Simulation summary

Br3 Cl3 La2 in Pm, #6, shear strain of +1.8% between the [010] and [001] directions
functional: DFT (PBE)
calculated electronic band gap: 3.18 eV

Na2MgF4 in I4/mmm
functional: HSE06@PBE
calculated electronic band gap: 8.10 eV

antiperovskite Sc3AlC in Pm-3m, #221, constrained to the Sc3GaC lattice
functional: DFT (PBE)
calculated electronic band gap: 0.00 eV

HfPtSe4 in P2/m
functional: DFT (PBEsol)
remark: doubtful: the gap is so narrow that the bands may be crossed or inverted
calculated electronic band gap: 0.02 eV

Pb4 Se5 Sn1 in I4/mmm, #139, -0.8% biaxial strain parallel to (001)
functional: DFT-LDA
calculated electronic band gap: 0.00 eV

Mg1 O2 Zn1 in P3m1, #156
functional: HSE06@PBE
calculated electronic band gap: 3.09 eV
observed: Mg1 O2 Zn1 (alloy, P63mc): band gap 4.5 eV (film)

Ca2 O6 Pb1 Ta1 in P4/mmm, #123, P = 2.5 GPa
functional: DFT-LDA
calculated electronic band gap: 0.00 eV

Au1 Cd1 Sb1 in P4/nmm, #129
functional: TPSS
calculated electronic band gap: 0.00 eV

Cu1 Li1 O2 in C2/m, #12, P = 2.5 GPa
functional: GW (G₀W₀@LDA)
calculated electronic band gap: 1.61 eV

Sn2SSe3 in P-6m2, on the lattice of W2SSe3
functional: PBE+D3(BJ)
calculated electronic band gap: 0.00 eV

Al2 As1 P1 in R3m, #160
functional: HSEsol
calculated electronic band gap: 1.98 eV

zinc-blende GeC in F-43m, +2% biaxial strain in the (001) plane
functional: revPBE+D3(BJ)
calculated electronic band gap: 1.48 eV